Calculated properties

| Formula | Space group | System | Theory | Result | experiment |
|---|---|---|---|---|---|
| barium aluminum bromide BaAlBr6 | Fm-3m | with the lattice vectors of CaAlBr6 | LDA | density of states within about 0.2 eV of the Fermi level 0.866 states/eV per atom | - |
| rock-salt SnTe | - | +1% strain applied along the [111] axis | mBJ | calculated band gap 0.2 eV | unstrained SnTe (rock salt, Fm-3m): band gap = 0.18 eV |
| cubic perovskite BaSiO3 | - | - | GAM | bulk modulus 162 GPa | - |
| Sc8ZrN6 | R-3 | - | MACE-MPA-0 (machine-learned potential) | lowest optical phonon at the zone centre (negative if imaginary) 148.3 cm⁻¹ | - |
| Mg5ZnS4TeSe | Pm | - | PET-MAD-S 1.6 (machine-learned potential) | bulk modulus 54 GPa | - |
| V4S5Se2Te | P3m1 | - | rev-vdW-DF2 | volume 19 Å³ per atom | - |
| In4NAs2Sb | R3m | -3% uniaxial strain along [0001] | TASK | density of states within about 0.2 eV of the Fermi level 0.092 states/eV per atom | - |
| lanthanum cobalt germanide LaCoGe | P4/nmm | - | GGA-PBEsol | density of states within about 0.2 eV of the Fermi level 0.586 states/eV per atom; spin polarisation near the Fermi level 25.92 %; largest spin moment on one atom 0.449 μB; magnetocrystalline anisotropy (positive for an easy axis) -0.026 meV/atom; magnetocrystalline anisotropy per volume (positive for an easy axis) -0.209 MJ/m³; orbital moment of the most magnetic element 0.019 μB | - |